First-principles data

DFT (r2SCAN) run on Ca5N5Np (C2/m) finished: mean atomic volume = 16 Å³ per atom
DFT (r2SCAN) run on Co4Ge3PY2 (P4mm) finished: mean atomic volume = 15 Å³ per atom
DFT (r2SCAN) run on NbPd2Rh (P4/mmm) finished: mean atomic volume = 15 Å³ per atom
r2SCAN+U run on Rb2CrCl5·H2O (Pnma) finished: mean atomic volume = 22 Å³ per atom; vs measured: volume = 21.66 Å³/atom (168 K, diffraction)
DFT (r2SCAN) run on AlMoZr (Imma) finished: mean atomic volume = 18 Å³ per atom
DFT (r2SCAN) run on Al4AuGe2Sr (R-3m) finished: mean atomic volume = 21 Å³ per atom
DFT (r2SCAN) run on IrMg2Sn2 (C2/m) finished: mean atomic volume = 22 Å³ per atom
r2SCAN+U run on B2NiO16S4 (C2/c) finished: mean atomic volume = 12 Å³ per atom
DFT (r2SCAN) run on PdRh5Sn3 (P63/mcm) finished: mean atomic volume = 16 Å³ per atom
DFT (r2SCAN) run on FeNi4S4 (I-42m) finished: mean atomic volume = 15 Å³ per atom
DFT (r2SCAN) run on Ag2Al5Ga5 (C2/m) finished: mean atomic volume = 18 Å³ per atom
DFT (r2SCAN) run on NiTiSnS3 (P21/m) finished: mean atomic volume = 19 Å³ per atom